Calculated properties

chalcopyrite cadmium tin arsenide; vdW-DF-cx; lattice parameter a: 6.122 Å; unit-cell edge length c: 12.006 Å [lab value: a = 6.093, c = 11.936 Å (chalcopyrite, 300 K)]
C16 Zr2Ni (I4/mcm); r²SCAN+D3; lattice parameter a: 6.443 Å; unit-cell edge length c: 5.199 Å [lab value: a = 6.49, c = 5.252 Å]
lanthanum oxysulfate (C2/c, No. 15); HSE06; Debye characteristic temperature: 379 K [lab value: Debye temperature = 360 K (powder, calorimetric, common value for Y, La, Eu compounds, ±50 K)]
iodine monochloride (P2₁/c, No. 14); RPBE (remark: it relaxed far from the starting structure); cell volume per atom: 61.4 Å³/atom [lab value: volume = 35.72 Å³/atom (diffraction)]
cochromite (cobalt chromite); GGA-PBEsol; cell volume per atom: 9.9 Å³/atom [lab value: volume = 10.34 Å³/atom (diffraction)]
Bi₇O₅F₁₁ (C2, No. 5); r²SCAN, corrected for spin-orbit coupling; ΔHf: -2.04 eV per atom
orthorhombic tin selenide (Pnma, No. 62); r²SCAN, corrected for spin-orbit coupling; ΔHf: -0.45 eV per atom [lab value: formation enthalpy = -21.7 kcal/mol (298 K, hot-zone calorimetry)]
Sm₂Mn₃Sb₄S₁₂ (C2/m, No. 12), r2SCAN-optimized structure; r²SCANh (remark: 4f levels left out); computed energy gap: 1.71 eV [lab value: optical gap = 1.5 eV]
L12-ordered Fe₃Pt; vdW-DF2; ΔHf: -0.06 eV per atom
CsCl-type CsBr (Pm-3m); r²SCAN+D4; ε(0): 6.9 [lab value: static permittivity = 6.51 (298 K, at 2 MHz)]
lacunar spinel GaV₄Se₈ (F4̄3m, No. 216); HSEsol; ΔHf: -1.03 eV per atom
Al (Fm-3m); r²SCAN; lattice parameter a: 3.993 Å [lab value: a = 4.05 Å]
orthorhombic cesium lead bromide (Pnma, No. 62); vdW-DF-cx; shear modulus (isotropic average): 6.65 GPa; polycrystalline Young's modulus E: 17.7 GPa; Poisson's ratio of a randomly oriented polycrystal: 0.329; single-crystal elastic constant C11: 29.4 GPa; single-crystal elastic constant C12: 12.1 GPa; single-crystal elastic constant C13: 16.8 GPa [lab value: Young's modulus = 15.8 GPa]
Zr₅Ge₃ (P6₃/mcm, No. 193); MS2; ΔHf: -0.90 eV per atom
barium nickel fluoride (Cmc2₁, No. 36); HSE06 (remark: in its own antiferromagnetic order); total magnetic moment per atom: 0.00 Bohr magnetons per atom
C11b Hf₂Cu; HSE06; lattice parameter a: 3.175 Å; unit-cell edge length c: 11.306 Å [lab value: a = 3.164, c = 11.153 Å (C11b)]
Ba6BiB3S12 (P21/c); rev-vdW-DF2; lattice parameter a: 12.871 Å; lattice parameter b: 21.080 Å; unit-cell edge length c: 8.336 Å; lattice parameter β: 101.48 deg
rock-salt strontium sulfide; GGA-PBE; ΔHf: -2.16 eV per atom [lab value: formation enthalpy = -452.7 kJ/mol (cubic, 298 K)]
europium diselenide (I4/mcm, No. 140); r²SCAN+D4; lattice parameter a: 6.353 Å; unit-cell edge length c: 7.654 Å [lab value: a = 6.396, c = 7.859 Å (tetragonal, single crystal, 273 K, single-crystal X-ray diffraction)]
lithium metagermanate (Cmc2₁, No. 36); r²SCAN+rVV10; single-crystal elastic constant C33: 143 GPa; single-crystal elastic constant C44: 56.0 GPa; single-crystal elastic constant C66: 37.8 GPa
barium zinc fluoride (Cmc2₁, No. 36); B3LYP; computed smallest direct band-gap energy Eg,dir: 7.25 eV
Na₃Si₁₇ (Fd3̄m, No. 227); BEEF-vdW; ΔHf: 0.03 eV per atom
Bi12TiO20 (I23); r²SCAN; single-crystal elastic constant C33: 127 GPa; single-crystal elastic constant C44: 23.5 GPa; single-crystal elastic constant C66: 23.5 GPa [lab value: C44 = 24 GPa (295 K)]
CsYTe3O8 (R-3), on the r2SCAN structure; G0W0 and the Bethe-Salpeter equation, for the lowest exciton, which may be dark or indirect; computed optical energy gap: 4.55 eV